First-principles data

r2SCAN+rVV10 predicts that rhombohedral AlSiSe (space group R-3m) has a lowest zone-center optical phonon frequency (negative if imaginary) of 56.21 1/cm, an isotropic average of the lattice thermal conductivity tensor at 300 K of 25.59 W/mK, a 300 K lattice thermal conductivity (LTC) transverse to the c axis of 37.24 W/mK and an average κ$_{L}$ at 300 K (isotopically pure) of 28.32 W/mK. SCAN+rVV10 gives monoclinic BiSb$_{3}$Te$_{6}$ (space group Cm) an enthalpy of formation of -0.1 eV per atom. v2-sregTM gives tetragonal PdNi$_{2}$Al (space group P4/mmm) (at p = 5 GPa) a magnetic moment of 0.2 μB per atom. LDA gives MgHgBeS3 (space group Imm2) an orientationally averaged electronic relative permittivity ε$_{r}$,∞ of 6.172 and a mean long-wavelength refractive index of 2.484. r2SCAN gives hexagonal magnesium boron nitride (space group P6$_{3}$/mmc) (biaxially strained by +0.5% in the (11-20) plane) a volume of 12 Å³ per atom. In the lab, unstrained Mg3BN3 (P63/mmc) shows a volume of 12.46 Å³/atom (diffraction). PBEsol gives triclinic KYIn$_{2}$I$_{5}$Cl (space group P1) an orientationally averaged electronic relative permittivity ε$_{r}$,∞ of 4.499 and a mean long-wavelength refractive index of 2.121. r2SCAN+rVV10 gives ZnGa2 (space group Fm-3m) an enthalpy of formation of 0.0 eV per atom. PBEsol predicts that rhombohedral Li$_{2}$ReCl$_{6}$ (space group R-3) (remark: doubtful: it includes the strain energy of another functional's geometry) has an enthalpy of formation of -1.2 eV per atom. PBEsol predicts that tetragonal LuCu$_{2}$O$_{4}$ (space group I4$_{1}$/a) has a magnetic moment of 0.1 μB per atom. MACE-MPA-0 (machine-learned potential) gives PbSi7C2Ge6 (space group Imm2) (+1.6% uniaxial strain along [001], other dimensions held) (remark: without LO-TO splitting) a maximum zone-center phonon frequency (no LO-TO splitting) of 465 1/cm. SevenNet-0 (machine-learned potential) predicts that rhombohedral In$_{5}$NP$_{4}$ (space group R3m) (uniaxial strain ε = +1.5% along [0001]) (remark: without LO-TO splitting) has a maximum zone-center phonon frequency (no LO-TO splitting) of 439 1/cm. PBEsol gives trigonal HfZrC (space group P3m1) a lowest zone-center optical phonon frequency (negative if imaginary) of 155.7 1/cm, a basal-plane ρ$_{e}$-ph at 300 K of 19.61 micro-ohm cm, a ρ$_{c}$ (phonon-limited, 300 K) of 43.37 micro-ohm cm, an EPC constant λ of 0.253 and an electron MFP at 300 K of 7.171 nm. r2SCAN gives LaLiAuAg (space group R3m) (on the lattice of LaPdAuAg) an in-plane ρ$_{0}$ × λ (⊥ c) of 16.74 10⁻¹⁶ Ω m². rVV10 gives orthorhombic ordered Ta$_{3}$Te$_{1.5}$S$_{0.5}$ (space group Amm2) a near-Fermi-level density of states (DOS, window half-width ≈ 0.4 eV) of 0.586 states/eV per atom, a G$_{H}$ of 27.82 GPa, a VRH-averaged elastic modulus E of 72.75 GPa, a maximum zone-centre vibrational frequency of the computational cell of 286.1 1/cm, an energy relative to the composition-weighted average of Ta$_{3}$Te$_{2}$ and Ta$_{3}$S$_{2}$ in their I4/mmm forms of 5.586 meV/atom and a ν$_{VRH}$ of 0.308. PBEsol gives TaNb2Si2 (space group P4/mbm) a bulk modulus B of 212 GPa. WC predicts that monoclinic SrCa$_{2}$Ga$_{2}$As$_{4}$ (space group C2/m) has a near-Fermi-level density of states (DOS, window half-width ≈ 0.2 eV) of 0.057 states/eV per atom.